Mg4VPd15 (P4/mmm)
functional: DFT-r2SCAN
calculated bandgap: 0.00 eV

Ge2IrRuYb (I-4m2, No. 119)
functional: DFT-r2SCAN
calculated bandgap: 0.00 eV

triiron tetraselenide (P-1, No. 2)
functional: DFT-HSE06
calculated bandgap: 0.00 eV
experimental value: Fe3Se4 (C2/m): band gap 0 eV (metallic, no gap)

pyrite-type GeN2 (Pa-3, No. 205)
functional: DFT-HSE06
calculated bandgap: 3.86 eV

Al2Si3Sr3 (Cmcm, No. 63)
functional: DFT-HSE06
calculated bandgap: 0.00 eV

C12H20BPSi (P21, No. 4)
functional: r²SCAN+rVV10
calculated bandgap: 4.35 eV

I6InScSn (P312, No. 149)
functional: DFT-HSE06
calculated bandgap: 2.37 eV

Fe2Pd7Pt2 (P-1, No. 2)
functional: DFT-HSE06
calculated bandgap: 0.00 eV

Bi2LaSb (P4/mmm, No. 123)
functional: DFT-HSE06
calculated bandgap: 0.00 eV

AcCs2O12Pu3 (C2/m, No. 12)
functional: r²SCAN+U
calculated bandgap: 1.20 eV

PaS3 (P21/m, No. 11)
functional: DFT-HSE06
calculated bandgap: 1.86 eV

lithium aluminum chloride (P21/c, No. 14)
functional: DFT-HSE06
calculated bandgap: 7.08 eV

Ca10F2O24P5V (Pm, No. 6)
functional: DFT-HSE06
calculated bandgap: 5.63 eV

AlPd8Sb2 (Immm, No. 71)
functional: DFT-r2SCAN
calculated bandgap: 0.00 eV

BaIr2Sn2 (P4/nmm, No. 129)
functional: DFT-HSE06
calculated bandgap: 0.00 eV

C9H13NO5 (P-1, No. 2)
functional: DFT-HSE06
calculated bandgap: 4.40 eV

At6Li5Na (C2/m, No. 12)
functional: r²SCAN+rVV10
calculated bandgap: 3.46 eV

Ag2HfO6Te (Fm-3m, No. 225)
functional: DFT-HSE06
calculated bandgap: 3.34 eV

F6Fr2Tc (Fm-3m, No. 225)
functional: DFT-HSE06
calculated bandgap: 4.45 eV

Mg3NiO4 (Pm-3m, No. 221)
functional: DFT-HSE06
calculated bandgap: 5.08 eV

ordered RuAs1.5P0.5 (Pm, No. 6)
functional: DFT-HSE06
calculated bandgap: 0.84 eV

Cd2Cl6Hg (C2/m, No. 12)
functional: DFT-HSE06
calculated bandgap: 3.80 eV

Al4Co3Pd (P4/mmm, No. 123)
functional: DFT-r2SCAN
calculated bandgap: 0.00 eV

As2Ba3Na3P (P-62m, No. 189)
functional: DFT-HSE06
calculated bandgap: 1.42 eV

Co3Mn5O16 (Cm)
functional: DFT-HSE06
calculated bandgap: 2.49 eV

S5Y6 (C2/m, No. 12)
functional: DFT-HSE06
calculated bandgap: 0.00 eV

BCuPt2 (Cmcm, No. 63)
functional: DFT-r2SCAN
calculated bandgap: 0.00 eV

C30H24F8N4O8 (P-1)
functional: r²SCAN+rVV10
calculated bandgap: 2.75 eV

Ag3CeCl7 (Cm, No. 8)
functional: DFT-HSE06
calculated bandgap: 1.35 eV

AsCl3Eu2Yb (P4/mmm, No. 123)
functional: DFT-HSE06
calculated bandgap: 0.67 eV

FrRbTe4 (P4/mmm, No. 123)
functional: DFT-HSE06
calculated bandgap: 0.00 eV

Zn3Fe2O7 (Cmc21)
functional: DFT-HSE06
calculated bandgap: 1.55 eV